Calculations on an isolated sheet of ScSbSeTe2 with DFT-PBEsol yield a wavenumber of the lowest-lying optical phonon at the Brillouin zone centre (negative if imaginary) of 47.85 cm-1. With DFT-PBE, we obtain for KRbSn2O3 (space group R-3m) (+0.8% biaxial strain in the (0001) plane) a calculated band gap of 0.96 eV. Calculations on ceria (CeO2) (space group Fm-3m) (+2% uniaxial strain along [110], other dimensions held) with PBE+D3(BJ) (remark: without LO-TO splitting) yield a maximum zone-center phonon frequency (no LO-TO splitting) of 411 cm-1. As measured, unstrained CeO2 (cubic fluorite, Fm-3m) has a highest zone-centre phonon of 464 cm⁻¹ (ceramic, 300 K, Raman scattering). With DFT-PBEsol, we obtain for Ti2GeO3 (space group P-6m2) a volume per atom of 10.9 Å³ per atom. Calculations on MnMoN2 (space group P-6m2) with DFT-PBEsol (remark: not the ground state) yield a DOS within ~0.2 eV of EF of 0.512 states/eV per atom, an avg. Fermi velocity vF of 1.800 10⁵ m/s, a spin polarization around the Fermi energy of 53.65 % and a largest local magnetic moment (spin contribution) of 2.721 μ_B. Calculations on TaNbGe4 (space group P2) with PET-MAD-S 1.6 (machine-learned potential) yield a K0 of 139 GPa. Calculations on boron thiophosphate (space group I222) (+1.2% biaxial strain in the (001) plane) with PBEsol+D3 yield a ΔE vs. the undeformed cell of 1.550 meV per atom and a mean in-plane stress σ∥ (positive = tensile) of 1.024 GPa. With DFT-PBEsol, we obtain for hafnium titanate (space group Pmn21) (-1.2% biaxial strain in the (010) plane) a volume per atom of 18.3 Å³ per atom. Calculations on GeSi2 (space group Imm2) with DFT-PBEsol yield a wavenumber of the lowest-lying optical phonon at the Brillouin zone centre (negative if imaginary) of 97.11 cm-1. Calculations on Cd2HgZn3Te6 (space group P3m1) (P3m1 order with 30% unlike pairs) with MACE-MPA-0 (machine-learned potential) yield a configurational energy relative to the ordered P3m1 structure containing 20% unlike pairs of 0.811 meV per atom. With DFT (LDA), we obtain for RuCo (space group Pm-3m) a magnetization M of 0.76 μ_B/atom. With HSE06+D3(BJ), we obtain for beta-tin nitride a calculated band gap of 1.43 eV. Measurements on Sn3N4 (Fd-3m) find a band gap of 1.6 eV (powder, soft X-ray absorption and emission spectroscopy).